Calculated properties

At the WC level, monoclinic Ga2S3 in Cc shows a calculated energy band gap of 1.62 eV. When it is measured, the band gap is 3.05 eV (monoclinic, single crystal, 300 K, thermoreflectance). According to r²SCAN, Sc₆YGaO₁₂ in R3̄, #148 has an electron effective mass m* of 1.85 m0. At the PET-OMat-S (machine-learned potential) level, orthorhombic osmium diboride ((001) plane strained biaxially by +2%) shows an average volume per atom of 9.6 Å^3/atom. When unstrained OsB2 (Pmmn) is measured, the volume is 9.14 Å³/atom (diffraction). According to SevenNet-0 (machine-learned potential), SrZn₂F₆ in P3̄1m, #162 has a formation energy per atom of -2.84 eV per atom. According to r²SCAN, CaIr₂SiGe in I4mm, #107 has a basal-plane ρe-ph at 300 K of 16.22 uOhm cm, a ρph(300 K) along c of 9.966 uOhm cm, a total EPC strength λ of 0.226 and an electron mean free path at 300 K of 14.16 nm. At the PBEsol level, wurtz-kesterite Ag₂ZnSiS₄ shows a frequency of the lowest Γ-point optical mode (negative values denote imaginary frequencies) of 36.44 1/cm, an average high-frequency dielectric constant of 6.815 and a long-wavelength index of refraction (isotropic average) of 2.611. According to M05, K3HCl2 in P-3m1 (+1.5% uniaxial strain along [11-20]) has a calculated direct gap Eg,dir of 6.161 eV. According to r²SCAN, sodium metagallate in R3̄m, #166 ((0001) plane strained biaxially by +2%) has a lattice constant a of 3.037 Å, a c-axis lattice parameter of 15.80 Å, a density of 4.923 g/cc, a mean nearest-neighbour distance of 2.121 Å, a smallest first-neighbour distance of sodium of 2.371 Å and a distance from sodium to the furthest atom in its first coordination sphere of 2.371 Å. Experiment gives unstrained NaGaO2 (β-NaFeO2 type, Pna21) a density of 3.91 g/cm³. According to HSE06, Au₂InSnBiSb in P4̄m2, #115 has an average volume per atom of 26.1 Å^3/atom. At the PBEsol level, Ge₉C₅ in R3m, #160 shows an electronic density of states near the Fermi level (within about 0.4 eV) of 0.184 states/eV per atom. At the BLYP level, CoAuNi in I4mm, #107 shows a magnetic moment of 0.81 μB per atom. According to MACE-MPA-0 (machine-learned potential), TiW₅Si₄ in P4/mmm, #123 has an incompressibility of 262 GPa.